DFT results

Within r2SCAN, a sheet of MoSe2 (on the lattice of MoS2) is found to have a theoretical minimum vertical band gap of 2.142 eV.

Within CHGNet 0.3.0 (machine-learned potential), cubic lithium bismuthide (+2.4% (001) biaxial strain) (remark: without LO-TO splitting) is found to have a maximum zone-center phonon frequency (no LO-TO splitting) of 287 cm⁻¹.

Within PBE0@PBE, a 2D form of tin diselenide (same cell size and shape as ZrSe$_{2}$) is found to have a theoretical minimum vertical band gap of 2.482 eV.

In experiments on AgI (phase not stated), the band gap is 2.8 eV (direct). Within r²SCAN0, tetragonal silver iodide is found to have a theoretical energy band gap of 3.20 eV.

Within PBE, epsilon-FeSi (space group P213) (+2.4% uniaxial strain along [001], other dimensions held) is found to have a strain-induced change in total energy of 6.888 meV/atom and a σ$_{uniaxial}$ (tensile > 0) of 8.230 GPa.

When Si3N4 (amorphous) is measured, the electron mass is 0.5 m_e (film, approximate value). β-silicon nitride (space group P6$_{3}$/m) (strained +3% in shear between [11$\bar{2}$0] and [1$\bar{1}$00]) was studied in GLLB-SC, where its CBM effective mass equals 0.43 m₀.

Within r2SCAN, Co$_{4}$B$_{3}$ (space group C2/c) (at a pressure of 7.5 GPa) is found to have a net magnetization of 0.46 μ_B/atom.

AgCu$_{3}$Br$_{4}$ (space group P$\bar{4}$3m) (+2% (001) biaxial strain) was studied in GFN1-xTB (tight binding), where its strain-induced change in total energy equals 1.964 meV/atom and its average in-plane stress (tensile positive) equals 0.607 GPa.

Cd$_{2}$MgS$_{2}$Se (space group P3m1) was studied in PBE+D3, where its theoretical energy band gap equals 1.12 eV.

Ga3AlSb4 (space group R3m) was studied in PBEsol, where its a equals 4.330 Å, its c equals 42.42 Å, its volumetric mass density equals 5.231 g cm⁻³ and its avg. NN distance r$_{NN}$ equals 2.648 Å.

Within PBE, Mo$_{2}$Hf$_{2}$CN (space group Cmmm) (same cell size and shape as Ti$_{2}$Mo$_{2}$CN) is found to have a near-Fermi-level density of states (DOS, window half-width ≈ 0.2 eV) of 0.582 states/eV per atom.

Zn$_{2}$HgS$_{2}$Se (space group Imm2) was studied in PW91, where its CBM effective mass equals 0.08 m₀.

Within PBEsol, CaLiP (space group P$\bar{6}$2m) (-1% (0001) biaxial strain) (remark: doubtful) is found to have an ε$_{∞}$ (isotropic average) of 8.529 and an orientationally averaged refractive index in the long-wavelength limit of 2.920.

Within LDA, PbGeCTe (space group R3m) is found to have a V/N of 21.0 Å^3/atom.

When GeO2 (P42/mnm) is measured, the volume is 9.23 Å³/atom (diffraction). alpha-cristobalite germania (space group P4$_{1}$2$_{1}$2) was studied in PBEsol, where its V/N equals 14.7 Å^3/atom.

Within PBEsol, ordered Sn$_{0.5}$Si$_{0.5}$O$_{2}$ (space group P2) (uniaxially strained by +0.75% along [010]) is found to have a distance from Sn to its farthest first-shell neighbor of 1.951 Å and an average Poisson strain of -0.101 %.

PbHfO3 (space group P4mm) was studied in PBEsol (remark: doubtful: it includes the strain energy of another functional's geometry), where its energy relative to the Pm$\bar{3}$m phase equals -27.94 meV/atom.

ordered Sn$_{0.75}$Si$_{0.25}$C (space group P$\bar{4}$3m) (+2.4% (001) biaxial strain) was studied in PBE, where its min. optical phonon freq. at Γ (imag. as negative) equals 136.3 cm⁻¹, its ε$_{∞}$ (isotropic average) equals 9.886 and its orientationally averaged refractive index in the long-wavelength limit equals 3.144.

Within PBEsol, Rb5Cl3Br2 (space group Immm) is found to have a distance from Rb to its farthest first-shell neighbor of 3.418 Å.

Within SevenNet-0 (machine-learned potential), ordered Hf$_{0.25}$Zr$_{0.75}$S$_{2}$ (space group R$\bar{3}$m) is found to have a min. optical phonon freq. at Γ (imag. as negative) of 54.22 cm⁻¹.

Within r²SCAN+rVV10, InBAsSb (space group Pmm2) is found to have a V/N of 22.8 Å^3/atom.

NbHf$_{2}$IrO$_{8}$ (space group Cmm2) was studied in r2SCAN (remark: doubtful: it includes the strain energy of another functional's geometry), where its formation energy equals -2.84 eV/atom.

Within PET-OMat-S (machine-learned potential), PtTaS$_{4}$ (space group P2/m) (remark: doubtful: it includes the strain energy of another functional's geometry) is found to have a formation energy of -0.57 eV/atom.

Within Tersoff (force field), Ge$_{5}$Si$_{7}$ (space group P3m1) (uniaxially strained by -2% along [1$\bar{1}$00]) is found to have a V/N of 20.8 Å^3/atom.

SbB5N6 (space group Amm2) was studied in revPBE, where its near-Fermi-level density of states (DOS, window half-width ≈ 0.4 eV) equals 0.193 states/eV per atom.

Within PBEsol, ordered LiTa$_{0.5}$Nb$_{0.5}$O$_{3}$ (space group R3) (uniaxially strained by -1.6% along [0001]) is found to have a directional harmonic mean hole mass ⟨1/m$_{h}$*⟩⁻¹ of 1.971 m₀.

As measured, unstrained RbBr (Fm-3m) has a volume of 40.65 Å³/atom (diffraction). Within MACE-MPA-0+D3(BJ) (machine-learned potential), NaCl-type rubidium bromide (+3% (110) biaxial strain) is found to have a V/N of 41.8 Å^3/atom.

Within GFN1-xTB (tight binding), Ge3Si (space group P3m1) is found to have a V/N of 23.7 Å^3/atom.

Within PET-OMat-S (machine-learned potential), MoCu$_{2}$Li$_{2}$S$_{4}$ (space group I$\bar{4}$2m) is found to have a V/N of 18.3 Å^3/atom.

Within PBEsol, GaFeMnAs (space group P2$_{1}$) ((010) in-plane biaxial strain of +2.25%, no out-of-plane cell relaxation) is found to have a theoretical energy band gap of 0.00 eV.

normal spinel magnesium orthostannate was studied in PBEsol, where its theoretical energy band gap equals 1.82 eV.

Within PBE+U, Rb2CuNi3F12 (space group R-3m) is found to have an a of 7.179 Å and a c of 18.04 Å.